Q: What does r²SCAN+rVV10 give for Rb4Ce3YSe8 (R-3m)?
A: The volume is 32 Å³ per atom.

Q: What does r²SCAN+U give for Sr3NiOs2O9 (strontium nickel osmium oxide) (No. 164)?
A: The electrons per atom (filled shells, Ni 3d) is 8.1, the band centre from the valence band top (filled shells, Ni 3d) is -4.02 eV, the electrons per atom (filled shells, Os 5d) is 5.3, the band centre from the valence band top (filled shells, Os 5d) is -4.87 eV, the electrons per atom (filled shells, O 2p) is 5.1 and the band centre from the valence band top (filled shells, O 2p) is -4.06 eV.

Task: estimate the r2SCAN result for FeSi-type MnSi.
Answer: plasma frequency 2.83 eV, rms Fermi velocity 3.79 ×10⁵ m/s, resistivity times mean free path 24.0 ×10⁻¹⁶ Ω m² and spin polarisation of current -79 %
Experimentally, it has a plasma energy of 2.32 eV (from 10 to 300 K, by infrared reflectance and ellipsometry, on a single crystal).

Q: What does r2SCAN give for CuSc2InS4 (copper scandium indium sulfide) (No. 63)?
A: The electrons per atom (filled shells, S 3p) is 4.8 and the band centre from the valence band top (filled shells, S 3p) is -3.99 eV.

Task: estimate the r2SCAN result for AcRhH6 (actinium rhodium hydride) (No. 166).
Answer: field gradient Vzz (Ac) 13.6 ×10²¹ V/m², field gradient's asymmetry (Ac) 0.00, field gradient Vzz (Rh) -2.86 ×10²¹ V/m², field gradient's asymmetry (Rh) 0.00, field gradient Vzz (H) 1.04 ×10²¹ V/m² and field gradient's asymmetry (H) 0.33

Q: What does r2SCAN give for Co2NiAlC (cobalt nickel aluminum carbide) (No. 123)?
A: The volume is 10 Å³ per atom.

Task: estimate the r2SCAN result for the Rh-Pt compound RhPt7 (No. 225).
Answer: states at the Fermi level 1.40 per eV per atom

Task: estimate the r²SCAN+rVV10 result for Fr2KInBi2 (Ibam).
Answer: calculated least direct gap 0.49 eV and calculated band gap with spin-orbit coupling 0.00 eV

Task: estimate the r2SCAN result for the Ir-Zn-Ga compound Ir2Zn6Ga (No. 12).
Answer: unscreened plasma energy of free electrons 5.58 eV, least unscreened plasma energy over polarisations 4.73 eV, lowest plasmon 15.80 eV, sunlight absorbed by an opaque piece 41 %, daylight through a 10 nm film 25 % and width of hyperbolic range 0.00 eV

Task: estimate the r²SCAN+rVV10 result for RbScSnTe3 (P21/m).
Answer: energy above hull 9 meV/atom, cohesive energy 3.74 eV/atom, density 4.88 g/cm³ and formation energy with spin-orbit coupling -1.060 eV/atom

Q: What does r2SCAN give for MgRh2Al10 (Cmcm)?
A: The states at the Fermi level per eV per atom of its element (Rh 4d) is 0.18 and the states at the Fermi level per eV per atom of its element (Al 3p) is 0.15.

Q: What does r2SCAN give for CuMgSnS4 (copper magnesium tin sulfide) (No. 74)?
A: The bulk modulus is 74 GPa.